## RhW (space group P4/mmm, no. 123)
RPBE results
remark: without LO-TO splitting
highest zone-center phonon: 178 cm-1

## Al₂Cu₃Ag₃ (space group R3̄m, no. 166)
SevenNet-l3i5 (machine-learned potential) results
remark: without LO-TO splitting
highest zone-center phonon: 241 cm-1

## NiRuSi₂ (space group P4/mmm, no. 123), at 3 GPa
DFT-PBEsol results
remark: without LO-TO splitting
highest zone-center phonon: 460 cm-1

## SnInZnNi (space group P3m1, no. 156)
SevenNet-0 (machine-learned potential) results
remark: without LO-TO splitting
highest zone-center phonon: 236 cm-1

## MoSe2, sheet
Stillinger-Weber (force field) results
remark: without LO-TO splitting
highest zone-center phonon: 403 cm-1

## ordered Ga₀.₂Al₀.₈As (space group Cm, no. 8)
MACE-MPA-0 (machine-learned potential) results
remark: without LO-TO splitting
highest zone-center phonon: 338 cm-1

## Ni₃PtCo₂Fe₂ (space group P4mm, no. 99)
EAM (force field) results
remark: without LO-TO splitting
highest zone-center phonon: 300 cm-1

## Mg₃P₂ (space group P3̄m1, no. 164), -0.5% isotropic strain within the (0001) plane
DFT-PBEsol results
remark: without LO-TO splitting
highest zone-center phonon: 344 cm-1

## HgBa2MnO4 (space group P4/mmm)
SevenNet-l3i5 (machine-learned potential) results
remark: without LO-TO splitting
highest zone-center phonon: 422 cm-1

## ZnMoTa₂ (space group Fm3̄m, no. 225)
DFT (r2SCAN) results
remark: without LO-TO splitting
highest zone-center phonon: 213 cm-1

## ZrSi₃C₄ (space group R3m, no. 160)
DFT-PBEsol results
remark: without LO-TO splitting
highest zone-center phonon: 865 cm-1

## zinc-blende CdTe (space group F4̄3m, no. 216), sheared by +3% between the [110] and [001] axes
DFT (LDA) results
remark: without LO-TO splitting
highest zone-center phonon: 152 cm-1
lab value: unstrained CdTe (F-43m): highest zone-centre phonon 141 cm⁻¹ (Raman scattering)